Simulation summary

zinc-blende MgSe ((111) biaxial strain, ε = -1.2%) was studied in MACE-MPA-0 (machine-learned potential), where its volume equals 26.7 Å³/atom.
Within SOGGA, MgZn4S4Se in R3m (+3% biaxial strain in the (0001) plane) is found to have a volume of 21.1 Å³/atom.
Fe4Pd3Pt in C222 was studied in SevenNet-l3i5 (machine-learned potential), where its volume equals 13.8 Å³/atom.
B19 TiAu in Pmma was studied in r2SCAN+rVV10, where its volume equals 16.6 Å³/atom. Experimentally, TiAu (Pm-3m) has a volume of 17.23 Å³/atom (diffraction).
Mo2Ru in No. 67 was studied in HSE06, where its volume equals 14.8 Å³/atom.
Within MS0, CuNiRuTa in No. 47 is found to have a volume of 13.0 Å³/atom.
Within HSE06, C6MoSi4W in No. 156 is found to have a volume of 11.1 Å³/atom.
P4V in No. 15 ((100) biaxial strain, ε = -1.6%) was studied in LDA, where its volume equals 14.8 Å³/atom.
Within LDA, Al2As3In3Sb2 in No. 160 is found to have a volume of 27.9 Å³/atom.
Within MACE-MPA-0 (machine-learned potential), LaNi2Si2 in I4/mmm is found to have a volume of 16.5 Å³/atom.
Within SevenNet-0 (machine-learned potential), O5Ta2 in No. 65 is found to have a volume of 14.1 Å³/atom. In the lab, O5Ta2 (Pmmm) shows a volume of 12.73 Å³/atom (diffraction).
Within SCAN+rVV10, Sc2NiAs in Amm2 (-2% biaxial strain in the (001) plane) is found to have a volume of 17.0 Å³/atom.
Bi2Cd2KNa in No. 99 was studied in HISS+SOC, where its volume equals 32.2 Å³/atom.
MgCd4Se2Te3 in I-4m2 was studied in SevenNet-0 (machine-learned potential), where its volume equals 33.0 Å³/atom.
Within GFN1-xTB (tight binding), Al3GaP3Sb in No. 38 is found to have a volume of 22.4 Å³/atom.
HfS in No. 109 was studied in AM05, where its volume equals 16.5 Å³/atom.
InMgYZn2 in No. 119 was studied in r2SCAN, where its volume equals 20.8 Å³/atom.
β-I2Pt was studied in PBEsol, where its volume equals 31.8 Å³/atom.
Ag2S4W in No. 121 (uniaxial strain ε = +2% along [100]) was studied in rVV10, where its volume equals 24.9 Å³/atom.
body-centered cubic Mo (uniaxial strain ε = -3% along [001]) was studied in PBEsol, where its volume equals 15.1 Å³/atom. Experiment gives unstrained Mo (Im-3m) a volume of 15.57 Å³/atom (diffraction).
Within PBEsol, CNiRh2Zn in No. 123 is found to have a volume of 11.8 Å³/atom.
Within r2SCAN, orthorhombic Cu3Ge is found to have a volume of 12.4 Å³/atom.
AuBaSn in No. 194 ((11-20) biaxial strain, ε = +0.75%) was studied in HSE06, where its volume equals 32.8 Å³/atom.
Within TM, H6HfK2 in No. 189 ((0001) biaxial strain, ε = +0.5%) is found to have a volume of 12.2 Å³/atom.
Within BEEF-vdW, BSeTiZr in No. 187 is found to have a volume of 16.1 Å³/atom.
SSeSn2Te2 in No. 6 was studied in rVV10 (remark: doubtful: it relaxed to a cell whose proportions differ from the given one's by over 8%), where its volume equals 28.7 Å³/atom.
Within PET-MAD-S 1.6 (machine-learned potential), Ag2ZnIn in R3m is found to have a volume of 19.4 Å³/atom.
Within r2SCAN, F6Ga2MoNa in No. 225 is found to have a volume of 15.2 Å³/atom.
Within AM05, 6H-SZn (at a pressure of 1.5 GPa) is found to have a volume of 19.0 Å³/atom. When SZn (4-layer polytype, P63mc) at ambient pressure is measured, the volume is 19.81 Å³/atom (diffraction).
AlGaIn2P3Sb in No. 8 ((001) biaxial strain, ε = -2%) was studied in r2SCAN, where its volume equals 24.5 Å³/atom.
AlGaNSb in No. 115 was studied in vdW-DF3-opt1, where its volume equals 18.6 Å³/atom.
Within PBEsol, CrMoV2 in No. 225 is found to have a volume of 13.0 Å³/atom.